First-principles data

In the lab, Lu2Ge2O7 (P41212) shows a volume of 12.57 Å³/atom (diffraction).
Q: What does hybrid DFT (HSE06) give for lutetium pyrogermanate [C2/m, #12]?
A: The V/N is 13.7 Å³ per atom.

Task: estimate the r2SCAN+U result for NeFe2F6 [Fm-3m, #225].
Answer: V/N 12.9 Å³ per atom